crystal, space group, case, theory, remark, result, experiment
Y3SbSe6, Pm, -, r²SCAN+rVV10, -, magnetic moment 0.00 μ_B/atom, -
Mo2TaB4, Immm, -, r2SCAN meta-GGA, -, magnetic moment 0.00 μ_B/atom, -
Ni2LaP2, I4/mmm, -, DFT (PBE), -, calculated band-gap energy 0.00 eV, "band gap = 0 eV (a metal, no gap)"
AgMgSc, P4/nmm, -, r2SCAN meta-GGA, -, B0 61 GPa, -
GaCoZr, P-62m, -, DFT (PBE), -, volumetric mass density 7.80 g/cm^3; crystal binding energy relative to isolated atoms 5.18 eV atom⁻¹; DOS at EF 0.69 per eV per atom, -
PtLi5O6, C2/m, -, r2SCAN meta-GGA, -, magnetic moment 0.00 μ_B/atom, -
YLiSe2, R-3m, start: r²SCAN, GW (G0W0 from r²SCAN), -, calculated band-gap energy 2.99 eV, -
CuLi4Cl5, P2/m, -, DFT (PBEsol), -, magnetic moment 0.00 μ_B/atom, -
Al4CO4 (aluminium tetraoxycarbide), Cc, -, "PBEsol, Reuss's bound at 300 K", -, PBEsol Reuss bulk modulus KR at room temperature 127 GPa, -
RhSrSi3, I4mm, -, r2SCAN meta-GGA, -, volumetric mass density 5.04 g/cm^3; decomposition energy ΔEd (compound minus competing phases) -1 meV/atom; crystal binding energy relative to isolated atoms 4.87 eV atom⁻¹; DOS at EF 0.34 per eV per atom, -
Mn4LaCsN4, P4/mmm, -, r2SCAN meta-GGA, -, calculated band-gap energy 0.00 eV, -
CaGa2O7B2, Ama2, -, HSE06 hybrid DFT, -, calculated band-gap energy 5.80 eV, -
Mo3AuSeI5, P-1, -, r2SCAN meta-GGA, -, atomic volume 34.2 Å3/atom, -
Mg3BN3, P-6m2, -, r2SCAN meta-GGA, -, magnetic moment 0.00 μ_B/atom, -
Bi2Rh3Ba, P6/mmm, -, r2SCAN meta-GGA, -, atomic volume 22.8 Å3/atom, -
Bi3O4F, P2/c, -, r2SCAN meta-GGA, -, magnetic moment 0.00 μ_B/atom, -
RuBi4Br2, C2/m, -, r²SCAN+rVV10, -, magnetic moment 0.00 μ_B/atom, -
PbBiO2Br (lead bismuth oxybromide), P4/mmm, "gap: HSE06, wavelength: 589, thickness: 500", r²SCAN+rVV10, -, calculated Kane energy at the minimum direct band gap 0.02 eV, -
MgAl2S4 (magnesium thioaluminate), I-4, -, r2SCAN meta-GGA, -, E_f -1.40 eV atom⁻¹, -
La5Bi3, P63/mcm, -, r2SCAN meta-GGA, -, atomic volume 34.6 Å3/atom, -
BiKO2, R-3m, -, r²SCAN+rVV10, -, magnetic moment 0.00 μ_B/atom, -
Ga3Sc2Fe3Se12, P63, -, r2SCAN meta-GGA, the magnetic order is undecided, maximum local magnetic moment 3.52 μ_B; magnetic polarization J 0.12 T; ferromagnetic stabilization energy relative to the lowest competing magnetic order -291 meV per magnetic atom, -
Ag5Ni2Sb2O10, C2/m, -, r²SCAN+U, -, atomic volume 13.9 Å3/atom, -
YAlB2O6, R-3, -, DFT (PBE), -, magnetic moment 0.00 μ_B/atom, -